Crystal; Space group; Case; experiment; Functional; Result
ε-Bi2O3; -; -3.6% equibiaxial strain in (001); unstrained Bi2O3 (β, tetragonal, P-421c): band gap 2.58 eV; HSE12; calculated smallest direct gap 3.269 eV
Al1 As4 Ga3; P3m1; -; Ga0.75Al0.25As (alloy, F-43m): band gap 1.81 eV (film, 300 K, direct, reflectivity); HSE06; calculated smallest direct gap 1.478 eV
Ba1 O3 Zr1; I4/mcm; sheared by +2.25% between the [100] and [001] axes; unstrained Ba1 O3 Zr1 (cubic perovskite, Pm-3m): smallest direct gap 4.89 eV (UV-visible transmittance); DD-r²SCANH; "calculated smallest direct gap 5.518 eV; median energy of the optical transitions 10.74 eV"
Al1 Ga7 Se6 Te2; P3m1; 4 GPa; -; LDA; calculated smallest direct gap 0.693 eV
Se3 Sn4 Te1; -; two-dimensional (2D) nanosheet, ε_biax = +0.75% in plane; -; HSE12s; "calculated smallest direct gap 1.486 eV; hole mass (harmonic mean over directions) 0.204 m_e"
C18H4Cl4N4S4; P-1; -; -; TASK; calculated smallest direct gap 1.569 eV
C12H16CdN2O8; C2/m; 1.5 GPa; -; HSE06+D3(BJ); calculated smallest direct gap 4.894 eV
C2N2Te; Cmce; -; -; optPBE-vdW; calculated smallest direct gap 2.963 eV
Br2 Ge1 La2; R-3m; -; -; r²SCAN+D3(BJ); calculated smallest direct gap 0.707 eV
C8H4N2O2; P21/c; -; -; rVV10; calculated smallest direct gap 2.978 eV
Rn; P63/mmc; -; -; DD-r²SCANH; calculated smallest direct gap 8.275 eV
Li2 O8 Ti3 Zn1; P213; (001) plane strained biaxially by +1.6%, remaining dimensions unchanged; -; PBEsol; calculated smallest direct gap 3.220 eV
C4 Cl4 S3; P-1; 3 GPa; -; r²SCAN+D3(BJ); calculated smallest direct gap 1.864 eV
Ga3Al2P3As2; R3m; on the lattice of In3Al2P3As2; -; HSE06; calculated smallest direct gap 1.226 eV
Ga4 Nb3 O16 Ta1; C2; -; -; GW (G₀W₀@r²SCAN); calculated smallest direct gap 5.054 eV
CO2-III; -; -; -; HSE06+D3; calculated smallest direct gap 8.759 eV